Calculated properties

Task: estimate the r2SCAN meta-GGA result for trigonal Cd2S2TeZn (P3m1) (remark: doubtful: the gap is so narrow that the bands may be crossed or inverted).
Answer: calculated direct band gap 0.077 eV

Task: estimate the vdW-DF3-opt1 result for hexagonal AlBN4Sc2 (P-6m2).
Answer: calculated band gap Eg 0.52 eV

Q: What does r2SCAN meta-GGA give for PtPd2NiGe4 (Pm)?
A: The cell volume per atom is 15.6 Å³ per atom.

Task: estimate the GFN1-xTB (tight binding) result for monoclinic CrNb6 (C2/m) ((010)-plane biaxial strain: +3%, cell clamped out of plane).
Answer: ΔE vs. the undeformed cell 24.14 meV atom⁻¹ and average in-plane stress (tensile positive) 5.675 GPa

Task: estimate the DFT (PBEsol) result for FeCo3 (P4/mmm).
Answer: formation energy 0.04 eV/atom

Q: What does PBEsol+SOC give for tetragonal FeGaNi2 (P4/mmm) (at 7.5 GPa)?
A: The magnetic moment is 0.75 μB/atom.
Measurements on FeGaNi2 (orthorhombic martensite) at ambient pressure find a saturation moment per atom of 0.792 μB (5 K).

Task: estimate the rev-vdW-DF2 result for monoclinic Se2SnTe2Zr (Cm) (under biaxial strain of -3.6% in the (100) plane).
Answer: DOS within ~0.2 eV of EF 0.296 states/eV per atom, ΔE vs. the undeformed cell 22.61 meV atom⁻¹ and average in-plane stress (tensile positive) -3.556 GPa

Q: What does r2SCAN meta-GGA give for orthorhombic Co2VY2 (Immm)?
A: The ρ is 6.333 g/cc, the mean nearest-neighbour distance is 2.543 Å, the a-axis lattice constant is 3.684 Å, the b is 5.519 Å, the unit-cell parameter c is 8.941 Å and the ⟨dNN⟩ (V site, 4-fold coordination) is 2.298 Å.

Task: estimate the DFT-LDA result for tetragonal Ga3Mn2Ru (P4/mmm).
Answer: DOS within ~0.4 eV of EF 0.796 states/eV per atom and highest spin magnetic moment among all atomic sites 2.643 μ_B

Q: What does MS-B86bl give for Co4Al3Si (R3) (remark: doubtful: it includes the strain energy of another functional's geometry)?
A: The formation energy is -0.48 eV/atom.

Q: What does DFT (PBEsol) give for 5H-BaCrO3 (P-3m1) (remark: not the ground state; without LO-TO splitting)?
A: The highest optical phonon frequency at Γ is 663 cm^-1.

Q: What does r2SCAN meta-GGA give for orthorhombic BaCuScSeTe2 (Cmc21)?
A: The cell volume per atom is 28.2 Å³ per atom.

Task: estimate the rigid-ion Morse (force field) result for rhombohedral barium stannate (R-3).
Answer: Hill shear modulus 44.00 GPa, aggregate Young's modulus Y (VRH) 115.2 GPa, single-crystal elastic constant C11 179.7 GPa, single-crystal elastic constant C12 83.62 GPa, single-crystal elastic constant C13 59.85 GPa and single-crystal elastic constant C33 146.6 GPa
When BaSnO3 (Pm-3m) is measured, the shear modulus is 99.9 GPa (polycrystal, 95% dense, ultrasonic pulse-echo) and the Young's modulus is 244 GPa (ceramic, 298 K, 95% dense).

Task: estimate the r2SCAN meta-GGA result for orthorhombic AgSe3SrY (Cmcm) (under biaxial strain of +0.5% in the (100) plane).
Answer: directionally averaged hole effective mass (harmonic mean) 0.480 m_e, ΔE vs. the undeformed cell 0.324 meV atom⁻¹ and average in-plane stress (tensile positive) 0.451 GPa

Q: What does r²SCAN+D3(BJ)-ATM give for monoclinic C7H8Cl2O4 (C2) (at 8 GPa)?
A: The calculated direct band gap is 3.862 eV.

Task: estimate the MACE-MPA-0 (machine-learned potential) result for Ca3HfMoO7 (I4mm) (remark: without LO-TO splitting).
Answer: highest optical phonon frequency at Γ 700 cm^-1